DFT results

* Cs2AgGaF6 (R-3m, No. 166): HSE06 calculated direct band gap 4.96 eV
* caesium tetrachloropalladate(II) (P4/mmm, No. 123): r2SCAN+rVV10 calculated direct band gap 1.97 eV
* LiZnAuS2 (Pccm, No. 49): HSE06 calculated direct band gap 3.12 eV
* Sr2SiS4 (Ama2): HSE06 calculated direct band gap 4.44 eV; vs experimental value: Sr2SiS4 (monoclinic P21/m): band gap 4.35 eV (powder, diffuse reflectance)
* zinc manganese oxide (I41/amd, No. 141): r2SCAN calculated direct band gap 1.32 eV; vs experimental value: band gap 1.7 eV (spinel, p-type)
* dilithium carbonate (Cmc21, No. 36): r2SCAN0 calculated direct band gap 8.81 eV, mass density 2.22 g cm⁻³, energy relative to the most stable decomposition products 26 meV atom⁻¹; vs experimental value: Li2CO3 (C2/c): optical gap 7.5 eV (roughly, between 7.1 and 7.6 eV by the onset's assumed shape, at 295 K, by reflection electron energy loss spectroscopy); Li2CO3 (zabuyelite, C2/c): density 2.1 g/cm³
* Cs2PoF6 (P31c): HSE06 calculated direct band gap 6.14 eV, mass density 4.75 g cm⁻³, energy relative to the most stable decomposition products -11 meV atom⁻¹
* ScAsO3 (R3c, No. 161): HSE06 calculated direct band gap 2.20 eV
* smithsonite (ZnCO3) (R-3c): r2SCAN calculated direct band gap 5.34 eV
* Zn4SeS3 (P-43m, No. 215): HSE06 calculated direct band gap 3.08 eV
* Cs2NaTeBr6 (I4/mmm, No. 139): r2SCAN+rVV10 calculated direct band gap 0.80 eV
* Cu2FeVO4 (P2/m, No. 10): r2SCAN+U calculated direct band gap 0.99 eV
* Zn2MnCr3O8 (P2/c, No. 13): r2SCANh calculated direct band gap 2.60 eV, mass density 5.41 g cm⁻³
* Al2Ti2O7 (C2/m, No. 12): r2SCAN calculated direct band gap 3.49 eV
* SrLaDyMgS5 (Cmc21, No. 36): PBE (remark: 4f levels left out) calculated direct band gap 1.59 eV
* CdC2O5 (C2, No. 5): HSE06 calculated direct band gap 5.93 eV
* CaCd3O4 (Cmmm): HSE06 calculated direct band gap 1.59 eV
* Rb2GeBr6 (Fm-3m, No. 225): HSE06 calculated direct band gap 1.59 eV
* PI3Cl2 (Pmmn): HSE06 calculated direct band gap 2.55 eV
* NbI4 (Cmc21): HSE06 calculated direct band gap 1.03 eV
* Ag2FeO3 (Cmc21, No. 36): r2SCAN calculated direct band gap 0.41 eV
* Cs2RbI3 (P-3m1): HSEsol calculated direct band gap 4.83 eV, bandgap calculated with spin–orbit coupling (SOC) 4.49 eV, mass density 3.78 g cm⁻³, energy relative to the most stable decomposition products 1 meV atom⁻¹
* K3AlBi2 (Ibam): HSE06 calculated direct band gap 0.91 eV
* BaCuAs (P63/mmc, No. 194): HSE06 calculated direct band gap 0.87 eV, mass density 6.02 g cm⁻³, energy relative to the most stable decomposition products -86 meV atom⁻¹